hybrid DFT (HSE06) predicts that KCuO [I41/acd] has a formation energy of -0.96 eV/atom. DFT (r2SCAN) gives tetragonal BaCa2Zn3Te2O12 [I41/acd] a bulk modulus of 117 GPa. DFT (r2SCAN) gives cubic RbBaZnIO6 [F-43m] a shear modulus of 33 GPa and a Young's modulus of 91 GPa. DFT (r2SCAN) predicts that tetragonal Pr2Pt2In [P4/mbm] has a density of 10.78 g/cm³, an energy above competing phases of 33 meV/atom and a states at Fermi level of 0.60 per eV per atom. DFT (r2SCAN) predicts that triclinic ordered Mg0.4Zn0.6Te0.2S0.8 [P1] has a volume of 22.5 Å³/atom. In experiments on MgPt (P213), the formation enthalpy is -157 kJ/mol (give or take 0.022, at 298 K, by solution calorimetry). DFT (r2SCAN) gives MgPt [P4/mmm] a formation energy of -0.91 eV/atom. r2SCAN+U gives orthorhombic Ni31MnO32 [Pmmm] a shear modulus of 106 GPa and a Young's modulus of 273 GPa. DFT (r2SCAN) predicts that tetragonal LiPd2Ga [P4/mmm] has a formation energy of -0.68 eV/atom. DFT (r2SCAN) predicts that the (0001) surface of Ni2Ir11HgSn12Bi2 [R-3m] (another cut, no spin) has a surface energy of 0.39 J/m2. r2SCANh predicts that hexagonal BaSn3O4 [P-62c] has a formation energy of -1.77 eV/atom. r2SCAN+rVV10 gives triclinic Ti16N17 [P-1] a magnetic moment of 0.00 μB/atom. DFT (PBEsol) predicts that cubic LuRh2Pb [Fm-3m] has a magnetic moment of 0.00 μB/atom. DFT (r2SCAN) gives Nb7MoN12 [Pm] a density of 7.64 g/cm³, an energy above competing phases of 10 meV/atom, a cohesive energy of 6.46 eV/atom and a states at Fermi level of 0.14 per eV per atom. r2SCAN+rVV10 gives tetragonal TlPb2BiTe4 [P4/mmm] a density of 8.27 g/cm³, an energy above competing phases of 71 meV/atom, a cohesive energy of 2.99 eV/atom and a states at Fermi level of 0.18 per eV per atom. r2SCAN+rVV10 predicts that orthorhombic Sc2S3 [Fddd] has a volume of 21.1 Å³/atom. DFT (PBEsol) predicts that trigonal HfGe3O8 [P-3m1] has a formation energy of -2.13 eV/atom.